{"compound": "Zr4Se3S", "space_group": "Pm-3m", "method": "rev-vdW-DF2", "volume [Å³ per atom]": 20}
{"compound": "Pt4GeSi", "space_group": "P-6m2", "method": "r²SCAN+rVV10", "volume [Å³ per atom]": 15}
{"compound": "chalcopyrite CuGaTe2", "method": "revPBE+D3(BJ)", "volume [Å³ per atom]": 27}
{"compound": "NbW3Si8", "space_group": "Cmmm", "method": "DFT (PBEsol)", "volume [Å³ per atom]": 14}
{"compound": "ReSeTe", "space_group": "P63mc", "method": "PBE+D3(BJ)", "volume [Å³ per atom]": 21}
{"compound": "VMnP2S6", "space_group": "C2", "method": "rVV10", "volume [Å³ per atom]": 20}
{"compound": "Sr6CN2Te", "space_group": "P4/mmm", "system": "at 1.5 GPa", "method": "DFT (PBEsol)", "volume [Å³ per atom]": 25}
{"compound": "Rb2NiO2", "space_group": "I4/mmm", "experiment": "volume = 22.82 Å³/atom (diffraction)", "method": "DFT (PBEsol)", "volume [Å³ per atom]": 22}